Simulation summary

Calculations on orthorhombic BaSi6 (barium silicide) (Cmcm, #63) with r²SCAN yield a net magnetic moment of 0.00 μB/atom.
Calculations on monoclinic Sr2V2O7 (strontium vanadium oxide) (C2/m, #12) with r²SCAN yield a volume of 16.4 Å³/atom. Experiment gives Sr2V2O7 (P41) a volume of 14.50 Å³/atom (diffraction).
Calculations on tetragonal Zr2Sb (zirconium antimonide) (I4/mmm, #139) with GGA-PBE yield a net magnetic moment of 0.00 μB/atom.
With r²SCAN, we obtain for cubic perovskite CsF3Pb a volume of 22.6 Å³/atom. Measurements on CsF3Pb (Pm-3m) find a volume of 21.77 Å³/atom (diffraction).
Calculations on Li5Fe3O8 (F222) with r²SCAN+U yield a lead of parallel spins over the best other order of -14 meV per magnetic atom.
Calculations on tetragonal Gd-Ni-Pb compound Gd2Ni2Pb (P4/mbm, #127) with r²SCAN yield a largest atomic moment of 7.09 μB, a magnetisation of 1.63 T, a size of the spin polarisation at Fermi level of 35 % and a lead of parallel spins over the best other order of 0.0 meV per magnetic atom.
With r²SCAN, we obtain for tetragonal Na2AuH3 (sodium gold hydride) (I-4m2, #119) a formation energy of -0.22 eV/atom.
Calculations on cubic Br3Cu4I (P-43m, #215) with r²SCAN+rVV10 yield a calculated band gap of 1.02 eV.
Calculations on orthorhombic Ba-Mn-Bi compound Ba2MnBi2 (Ibam, #72) with r²SCAN yield a net magnetic moment of 0.00 μB/atom.
Calculations on orthorhombic KVI3 (potassium vanadium iodide) (Fddd, #70) with r²SCAN+U+rVV10 yield a calculated least direct gap of 2.76 eV.
Calculations on monoclinic CsInSe2 (cesium indium selenide) (C2/c, #15) with HSE06 with spin-orbit coupling yield a calculated band gap of 2.87 eV. In the lab, CsInSe2 (phase not stated) shows a band gap of 2.81 eV.
With r²SCAN, we obtain for Ba2Mn3AsP3 (Imm2) a net magnetic moment of 0.00 μB/atom.
Calculations on cubic Zr-Co-Ni-Al compound ZrCoNiAl (F-43m, #216) with r²SCAN yield a largest atomic moment of 1.47 μB, a magnetisation of 0.41 T, a size of the spin polarisation at Fermi level of 91 % and a lead of parallel spins over the best other order of 31.4 meV per magnetic atom.
With r²SCAN, we obtain for Sc2MgGaSi (Pmc21) a volume of 19.2 Å³/atom.
Calculations on tetragonal Sb2SiV4 (I4/mcm, #140) (nonmagnetic calculation) with r²SCAN yield a volume of 16.1 Å³/atom.
With r²SCAN, we obtain for monoclinic AgIrF7 (silver iridium fluoride) (C2, #5) a density of 4.83 g/cm³, an energy above competing phases of 21 meV/atom and a cohesive energy of 3.34 eV/atom.
With r²SCAN+U, we obtain for tetragonal BrFeMoO4 (P4/nmm, #129) a density of 3.82 g/cm³.
Calculations on monoclinic CuMnF4 (copper manganese fluoride) (C2/m, #12) with HSE06 yield a largest atomic moment of 4.24 μB, a magnetisation of 0.62 T and a lead of parallel spins over the best other order of 8 meV per magnetic atom.
Calculations on hexagonal CaAuSb (calcium gold antimonide) (P63mc, #186) with GGA-PBEsol yield a formation energy of -0.84 eV/atom.
Calculations on trigonal LaMnO6Sb (P312, #149) with a test of r²SCAN+U's magnetic order (no splitting calculated) yield a mean altermagnetic splitting in HSE06 of 0.000 eV.
With r²SCAN+U, we obtain for BeNi2F9 (P1) a largest atomic moment of 0.97 μB and a magnetisation of 0.09 T.
With r²SCAN, we obtain for NdRh3B (Pm-3m) a volume of 15.1 Å³/atom. As measured, it has a volume of 14.92 Å³/atom (diffraction).
With a fit to the RPA's screening (on r²SCAN's bands), we obtain for Cs2GeP2 (Ibam) an inverse range of the screening of 1.13 Å⁻¹.
Calculations on orthorhombic Os4Be2Si3 (osmium beryllium silicide) (Cmmm, #65) with r²SCAN yield a volume of 11.8 Å³/atom.